trigonal ordered Cd0.5Zn0.5S (P3m1), (11-20) surface, slab thickness = 3.9 Å by PBEsol → calculated energy band gap 2.68 eV
Sn2SSe, sheet by PBE (remark: doubtful: the k-points may have missed a band edge, or a crossing of bands) → calculated energy band gap 1.26 eV
triclinic Ge2PbSiN4O2 (P1) by HSE06 → calculated energy band gap 2.91 eV
Ga2SeS (P-3m1), sheet, 1 layer by HSE06@PBE → calculated energy band gap 3.13 eV
CuPt-ordered GaP0.5As0.5, (11-20) surface, slab thickness = 6.0 Å by HSE06@PBE → calculated energy band gap 1.01 eV [observed: bulk GaP0.5As0.5 (alloy, F-43m): band gap = 2.0 eV (300 K)]
orthorhombic MgSiN2 (Pna21), (010) surface, 16.2 Å film by vdW-DF2 → calculated energy band gap 3.07 eV [observed: bulk MgSiN2 (Pna21): band gap = 5.6 eV (X-ray emission and absorption)]
monoclinic BiSb3Se2Te4 (Cm) by HSE06 (remark: doubtful: the gap is so narrow that the bands may be crossed or inverted) → calculated energy band gap 0.06 eV
monoclinic ordered GeS0.5Se0.5 (P21/m) by HSE06@PBE → calculated energy band gap 1.42 eV [observed: GeS0.5Se0.5 (alloy, Pnma): band gap = 1.28 eV (optical absorption)]
Pb3Sn2Se3S2 (Cm) by HSE06 → calculated energy band gap 0.59 eV
MgCdSe2 (P3m1) by HSEsol → calculated energy band gap 2.14 eV
cubic CsRbSnI6 (F-43m) by HSE06 → calculated energy band gap 0.66 eV
HfTiSi2Ge2 (P2) by r2SCAN → calculated energy band gap 0.00 eV
trigonal Cd2HgSeTe2 (P3m1), (11-20) surface, slab thickness = 4.5 Å by PBE → calculated energy band gap 1.70 eV
15R-zinc(II) sulfide, (11-20) surface, slab thickness = 7.6 Å by PBEsol → calculated energy band gap 2.61 eV [observed: bulk ZnS (phase not stated): band gap = 3.68 eV (300 K)]
CdHgTe2, (11-20) film, about 9 Å thick ({110} on the underlying cubic axes), with Se for the outermost Te by BLYP → calculated energy band gap 0.77 eV
Li4C2PN3 (Amm2), (110) surface, 8.0 Å film by PBEsol → calculated energy band gap 3.03 eV
orthorhombic FeNiB2 (Pmn21), (100) surface, slab thickness = 6.1 Å by r2SCAN (remark: doubtful) → calculated energy band gap 0.00 eV
MgZnO2 (P4/mmm) by HSE06 → calculated energy band gap 3.23 eV [observed: Mg0.5Zn0.5O (alloy): band gap = 4.5 eV (film, metastable solid solution)]
NiCu (C2/m), (001) surface, 12.6 Å film by LDA → calculated energy band gap 0.00 eV
tetragonal Mg2SO (P4/mmm) by PBEsol → calculated energy band gap 2.97 eV
triclinic ordered Hf0.5Ti0.5Cl4 (P-1) by HSE06 → calculated energy band gap 3.75 eV
cubic AgSn2 (Fm-3m), (111) surface, slab thickness = 15.7 Å by r2SCAN → calculated energy band gap 0.00 eV
Li2PtF6 (P42/mnm), (001) surface, 18.3 Å film by HSE06@PBE → calculated energy band gap 4.60 eV
monoclinic H4CdZnO4 (P2/m), isolated sheet, layer count 2 by rev-vdW-DF2 → calculated energy band gap 1.97 eV